Computed values

DFT-PBEsol gives MnFeIrSn (Pmmm) a density of 12.16 g/cm³, a mean distance to the nearest neighbour of 2.709 Å, a lattice constant a of 3.774 Å, a lattice constant b of 3.888 Å, a lattice constant c of 3.926 Å and a mean distance from the Fe site to its 12 nearest neighbours of 2.732 Å.

rev-vdW-DF2 predicts that rhombohedral graphite (carbon) (#166) (biaxially strained by -1.6% in the (0001) plane) has an energy relative to the unstrained cell of 18.61 meV/atom and a mean in-plane stress, positive in tension of -21.55 GPa.

DFT-r2SCAN gives rhombohedral Mn3Co4Zn (#166) a density of 8.249 g/cm³, a mean distance to the nearest neighbour of 2.462 Å, a lattice constant a of 4.049 Å, a lattice constant c of 19.82 Å and a mean distance from the Mn site to its first shell of neighbours of 2.605 Å.

DFT-PBEsol predicts that Cd3Zn2Se2Te3 (R3m) (-0.75% biaxial strain in the (0001) plane) has a lowest optical phonon at the zone centre (negative if imaginary) of 23.54 cm⁻¹.

DFT-r2SCAN predicts that trigonal TlHgInCl6 (#149) (remark: without LO-TO splitting) has a highest zone-center phonon of 265 cm⁻¹.

HSE03 predicts that Ti3Cu2 (I4/mmm) (at 2 GPa) has a volume of 14.7 Å³ per atom.

DFT-r2SCAN gives trigonal diniobium carbide (#164) (biaxially strained by +0.8% in the (10-10) plane) a volume of 14.3 Å³ per atom.

PET-MAD-S 1.6+D3(BJ) (machine-learned potential) gives trigonal InGa4BAs6 (#156) a bulk modulus of 71 GPa.

DFT-r2SCAN predicts that NaIrS2 (R-3m) has a density of 5.374 g/cm³, a mean distance to the nearest neighbour of 2.451 Å, a lattice constant a of 3.634 Å, a lattice constant c of 22.64 Å and a mean distance from the Na site to its 2 nearest neighbours of 2.617 Å.

HSEsol gives monoclinic La6P2Se3S (#5) a calculated band gap of 0.00 eV.

GFN1-xTB (tight binding) gives tetragonal AgCu2I4 (#82) (remark: without LO-TO splitting) a highest zone-center phonon of 194 cm⁻¹.

DFT-HSE06 predicts that tetragonal Si5GeSn4 (#119) has a formation energy of 0.15 eV per atom.

MS1 gives rhombohedral perovskite PrNiO3 a density of states within about 0.2 eV of the Fermi level of 0.977 states/eV per atom, a spin polarisation near the Fermi level of 100 % and a largest spin moment on one atom of 1.746 μB.

mBEEF predicts that trigonal MgTiTeO6 (#149) has a volume of 11.2 Å³ per atom.

rVV10 predicts that Ga2Se2Te (R3m) has a density of states within about 0.2 eV of the Fermi level of 0.343 states/eV per atom.

DFT-r2SCAN gives YScAl2N4 (P2/m) a volume of 10.6 Å³ per atom.

rev-vdW-DF2 predicts that tetragonal YBi2O4Br (#123) has a calculated smallest direct gap of 1.663 eV.

r2SCAN+D3(BJ)-ATM gives LaBiAl2O6 (I4mm) a mean electronic relative permittivity of 5.071, a long-wavelength refractive index (mean over directions) of 2.252 and a birefringence (extraordinary less ordinary index) of -0.100.

HSE06+D3 predicts that tetragonal silicon tetrabromide (#121) has a lowest optical phonon at the zone centre (negative if imaginary) of 28.86 cm⁻¹.

vdW-DF predicts that monoclinic scandium arsenate (#13) has an electron effective mass of 0.82 electron masses.

MVS predicts that trigonal BaMn2P2 (#164) has a density of states within about 0.2 eV of the Fermi level of 0.814 states/eV per atom, a spin polarisation near the Fermi level of -37.66 % and a largest spin moment on one atom of 2.888 μB. In experiments on BaMn2P2 (I4/mmm), the ordered moment is 4.2 μB (for Mn, give or take 0.1, at a low temperature).

DFT (LDA) gives WC-type niobium nitride (biaxially strained by -3% in the (10-10) plane, cell otherwise fixed) a density of states within about 0.2 eV of the Fermi level of 0.131 states/eV per atom, a Drude plasma energy (mean over directions) of 2.282 eV, a resistivity times mean free path, ρλ (mean over directions) of 39.21 10⁻¹⁶ Ω m², an energy relative to the unstrained cell of 58.15 meV/atom and a mean in-plane stress, positive in tension of -30.90 GPa. In the lab, NbN (Fm-3m) shows a plasma energy of 9.15 eV (film, Drude-Lorentz fit to a published dielectric function).

SevenNet-0 (machine-learned potential) predicts that rhombohedral Zr2Pt2GeSi (#160) has a formation energy of -0.96 eV per atom.

PET-MAD-S 1.6 (machine-learned potential) predicts that MgZn3STe3 (R3m) has a shear modulus (Hill average) of 21.38 GPa, a Young's modulus (Hill average) of 55.88 GPa, an elastic constant C11 of 80.08 GPa, an elastic constant C12 of 31.95 GPa, an elastic constant C13 of 29.37 GPa and an elastic constant C33 of 93.67 GPa.